With SevenNet-0 (machine-learned potential), we obtain for Pd2AgCu2In in P3m1 (remark: without LO-TO splitting) a highest phonon wavenumber at q = 0 (without LO–TO splitting) of 181 1/cm.

Calculations on cubic neptunium sulfide NpS in Pm-3m with MACE-MPA-0 (machine-learned potential) yield a bulk modulus of 101 GPa.

Calculations on ScAuPb5 in P4/mmm with GGA-PBEsol (remark: without LO-TO splitting) yield a highest phonon wavenumber at q = 0 (without LO–TO splitting) of 112 1/cm.

Calculations on V8Re in I4/mmm with r²SCAN yield a lowest zone-center optical phonon frequency (negative if imaginary) of 135.3 1/cm.

Calculations on trigonal sodium lithium copper fluoride NaLiCuF6 in P-31c with r²SCAN yield a unit cell dimension a of 5.000 Å, a length of lattice vector c of 9.655 Å, a density of 3.296 g/cm^3 and an average nearest-neighbor distance of 1.897 Å.

With HSE, we obtain for In2Ga3Al2As7 in R3m (on the lattice of In2Ga3Al2P7) a computed band gap of 1.38 eV.

Measurements on MgY (Pm-3m) find a volume of 27.65 Å³/atom (diffraction). Calculations on B2 MgY in Pm-3m with MS-B86bl yield a volume of 28.1 Å3/atom.

Calculations on TaSn4S6Se4 in P3m1 with rVV10 yield a bulk modulus of 37 GPa.

With MS2, we obtain for orthorhombic perovskite CaZrO3 a computed minimum vertical band gap of 4.372 eV.

With PET-OMat-S (machine-learned potential), we obtain for tetragonal Ti-Ni compound Ti3Ni4 in I4/mmm (at the lattice parameters of Ti3Pd4) a bulk modulus of 50 GPa.

Calculations on tetragonal Mn-Fe-Co-Pd compound MnFe4Co2Pd in I4/mmm with rVV10 yield a lowest zone-center optical phonon frequency (negative if imaginary) of 82.26 1/cm.

With HSE, we obtain for tetragonal rubidium magnesium hydride Rb2MgH4 in I4/mmm a volume of 17.5 Å3/atom.

Measurements on unstrained Ag3AsO4 (P-43n) find a volume of 14.31 Å³/atom (diffraction). With r²SCAN, we obtain for rhombohedral Ag3AsO4 in R3c (under uniaxial strain of +1% in the [11-20] direction) a volume of 14.5 Å3/atom.

With DFT-LDA, we obtain for hexagonal Na2SeS in P63mc (-1.6% equibiaxial strain in (10-10)) an electron band mass of 0.34 m_e.

With r²SCAN+rVV10, we obtain for tetragonal niobium selenide Nb2Se in P4/nmm (-1% equibiaxial strain in (001)) an electronic DOS in a window of about ±0.2 eV centered on the Fermi energy of 0.628 states/eV per atom.

With r²SCAN, we obtain for Na3Ba3Sb2Bi in P-62m a bulk modulus of 28 GPa.

With PBEsol+SOC, we obtain for tetragonal La-Au-Ag compound LaAuAg in I4mm an electronic DOS in a window of about ±0.2 eV centered on the Fermi energy of 0.517 states/eV per atom.

With WC, we obtain for tetragonal Co-Pt-Ag-Al compound CoPtAg2Al4 in P4mm a net magnetization of 0.07 μ_B/atom.

With HSE, we obtain for tetragonal Ta-Mn-Au compound Ta2MnAu9 in P4/mmm a computed band gap of 0.00 eV.

Calculations on δ-TaN in Fm-3m with r²SCAN yield an electronic DOS in a window of about ±0.2 eV centered on the Fermi energy of 0.399 states/eV per atom and an average Fermi velocity of 10.17 10⁵ m/s.

With PET-OMAD-S (machine-learned potential), we obtain for trigonal mercury zinc selenide Hg2ZnSe3 in P-3m1 a lowest zone-center optical phonon frequency (negative if imaginary) of -57.75 1/cm.

Experiment gives unstrained FeS (phase not stated) a band gap of 0.1 eV. Calculations on hexagonal iron sulfide FeS in P-6m2 (at the lattice parameters of TiS) with LDA (VWN) yield a computed band gap of 0.00 eV.

With rVV10, we obtain for C6H14N4O4S2 in P-1 a computed band gap of 2.21 eV.

Calculations on Nb3Ta7 in C2/m with r²SCAN yield a density of 14.21 g/cm^3, an average nearest-neighbor distance of 2.849 Å, a unit cell dimension a of 14.02 Å, a b of 4.674 Å, a length of lattice vector c of 5.726 Å and a conventional-cell β of 105.7 °.